Task: estimate the r2SCAN+D3(BJ) result for orthorhombic magnesium orthostannate in Pbam.
Answer: mean atomic volume 11 A^3/atom

Q: What does DFT (PBEsol) give for trigonal barium gold copper arsenide (Ba$_3$Au$_2$Cu$_2$As$_4$) in P$\bar{3}$m1?
A: The mean atomic volume is 25 A^3/atom.

When unstrained MgGeO3 (R-3) is measured, the volume is 9.67 Å³/atom (diffraction).
Task: estimate the AM05 result for ilmenite-type magnesium metagermanate (-2% axial strain in the [0001] direction).
Answer: mean atomic volume 10 A^3/atom

Q: What does DFT (PBEsol) give for AgCuSb in F-43m (-1.5% biaxial strain in the (001) plane)?
A: The mean atomic volume is 19 A^3/atom.

Task: estimate the SevenNet-0 (machine-learned potential) result for Mg2VTaN4 in P2/m.
Answer: mean atomic volume 10 A^3/atom

Q: What does r2SCAN meta-GGA give for tetragonal barium lanthanum telluride (BaLaTe$_2$) in P4/mmm?
A: The mean atomic volume is 38 A^3/atom.

Task: estimate the HSE06 hybrid DFT result for tetragonal titanium tin oxide (TiSnO$_4$) in I$\bar{4}$m2.
Answer: mean atomic volume 13 A^3/atom

Q: What does rigid-ion Morse (force field) give for monoclinic ZnGe$_4$O$_9$ in C2 (remark: doubtful: it relaxed to a cell whose proportions differ from the given one's by over 8%)?
A: The mean atomic volume is 13 A^3/atom.

As measured, InSb (F-43m) has a volume of 33.98 Å³/atom (diffraction).
Q: What does HSE06 hybrid DFT give for wurtzite indium monoantimonide in P6$_3$mc?
A: The mean atomic volume is 35 A^3/atom.

Task: estimate the SevenNet-l3i5 (machine-learned potential) result for tetragonal La$_2$SbO$_2$ in I4/mmm.
Answer: mean atomic volume 23 A^3/atom

Task: estimate the r2SCAN meta-GGA result for orthorhombic Nb-Mo-Ru compound Nb$_3$MoRu$_2$ in Cmmm (biaxial ε$_∥$ = +1.5%, (001) plane).
Answer: mean atomic volume 16 A^3/atom

Q: What does r2SCAN+SOC give for orthorhombic barium zinc bismuth phosphide (Ba$_2$Zn$_4$Bi$_3$P) in C222 (biaxial ε$_∥$ = +1.5%, (001) plane)?
A: The mean atomic volume is 27 A^3/atom.

Task: estimate the DFT (PBEsol) result for rhombohedral Au$_2$GeSb in R3m.
Answer: mean atomic volume 21 A^3/atom

Task: estimate the HSE06 hybrid DFT result for cubic Ti-Ir compound TiIr$_7$ in Fm$\bar{3}$m (biaxial ε$_∥$ = -1%, (001) plane).
Answer: mean atomic volume 14 A^3/atom

Measurements on unstrained SiC (27-layer polytype, R3m) find a volume of 10.34 Å³/atom (diffraction).
Q: What does DFT-LDA give for trigonal carborundum in P3m1 (biaxial ε$_∥$ = +3%, (11$\bar{2}$0) plane)?
A: The mean atomic volume is 11 A^3/atom.

Task: estimate the HSE06 hybrid DFT result for RuSi in Pnma.
Answer: mean atomic volume 13 A^3/atom